crystal; symmetry; system; method; remark; result; expt.
Sn₂WZrS₈; #12; -; PET-OMat-S (machine-learned potential); -; energy of formation -0.66 eV per atom; -
InCdCuMn; #99; -; GGA-PBEsol; -; "density of states within about 0.4 eV of the Fermi level 0.502 states/eV per atom; spin polarisation near the Fermi level -34.57 %; largest spin moment on one atom 3.272 μB"; -
HfSiC₂; #186; -; GGA-PBEsol; -; hole mass (harmonic mean over directions) 1.028 m_e; -
NiPtGeSi; #6; -; MACE-MPA-0 (machine-learned potential); -; bulk modulus 152 GPa; -
ZrSnSi4C2Ge4; Pmm2; 1 + 1 superlattice; GGA-PBEsol; doubtful; density of states within about 0.4 eV of the Fermi level 0.329 states/eV per atom; -
SnPb₅S₆; #12; -; GGA-PBEsol; -; volume 25.3 Å³ per atom; -
GaNi₆Ge; #123; (1+1) SL; CHGNet 0.3.0 (machine-learned potential); -; volume 11.4 Å³ per atom; -
PtSe₂; -; nanosheet, two monolayers stacked with a 180° twist, selenium above deeper-lying selenium; HSEsol; doubtful; ionization potential 5.43 eV; -
Rh₂YLaAs₂; #44; (1+1) SL; r²SCAN; -; volume 21.0 Å³ per atom; -
BiSbSe₂Te; -; nanosheet, bilayer, one layer rotated by 180°, Se directly above Se; HSE; doubtful: the result may have an error that comes from the set-up or the analysis; ionization potential 5.88 eV; -
GeScSbSe₄; -; nanosheet, bilayer, parallel stacking, Se over Sc; PBE+D3(BJ); doubtful; ionization potential 4.88 eV; -
In2GaAlO6; R3; -; HSE03; -; calculated band gap 3.33 eV; -
GaY₂N₃; #164; -; GGA-PBEsol; -; hole mass (harmonic mean over directions) 0.517 m_e; -
ordered W₀.₅Mo₀.₅Se₂; #187; -; optB86b-vdW; -; calculated band gap 0.91 eV; W0.5Mo0.5Se2 (monolayer, P63/mmc): optical gap 1.57 eV (monolayer, 300 K, photoluminescence)
OsRu; #187; (1+1) SL; GGA-PBE; -; resistivity times mean free path, ρλ (along c) 4.112 10⁻¹⁶ Ω m²; -
ZnHgSeS; #160; (1+1) SL; GGA-PBE; -; calculated band gap 0.00 eV; -
rocksalt CdTe; -; -; PW91; -; calculated band gap 0.00 eV; CdTe (F-43m): band gap 1.4 eV (p-type electrode)
SnGePAs; #8; -; revPBE+D3(BJ); -; volume 20.4 Å³ per atom; -
SrO₂; #139; -; GGA-PBE; -; energy of formation -1.88 eV per atom; formation enthalpy -156.4 kcal/mol (single crystal, 298 K)
TaS₂; -; nanosheet; PBE+D3(BJ); -; "lattice constant a 3.312 Å; mean distance to the nearest neighbour 2.472 Å; height between the outermost atoms 3.135 Å"; -
Hg₂PbZnS₂Te₂; #156; (2+2) SL; GGA-PBE; -; volume 31.7 Å³ per atom; -
Ta₂LiNaO₆; #146; -; GGA-PBE; doubtful: it includes the strain energy of another functional's geometry; energy of formation -2.62 eV per atom; -
MgPtHgSi; P63mc; -; PET-OMAD-S (machine-learned potential); -; "shear modulus (Hill average) 42.71 GPa; Young's modulus (Hill average) 113.2 GPa; elastic constant C11 194.7 GPa; elastic constant C12 111.4 GPa; elastic constant C13 62.17 GPa; elastic constant C33 141.0 GPa"; -
TaWN2; P-6m2; -; DFT-LDA; -; density of states within about 0.4 eV of the Fermi level 0.397 states/eV per atom; -